Zn (P6/mmm); DFT (LDA); volume 13.8 A^3/atom [experiment: Zn (P63/mmc): volume 15.21 Å³/atom (diffraction)]
Nb3TaAsP3 (Cm); CHGNet 0.3.0 (machine-learned potential); volume 16.5 A^3/atom
Ag3Mn (Pmm2); DFT-r2SCAN; electronic density of states near the Fermi level (within about 0.2 eV) 0.426 states/eV per atom; spin polarization P close to the Fermi level -32.36 %; largest local spin magnetic moment μ_spin 4.114 Bohr magnetons
Mo3SnTe8 (P-6m2); DFT (LDA); electronic density of states near the Fermi level (within about 0.4 eV) 0.230 states/eV per atom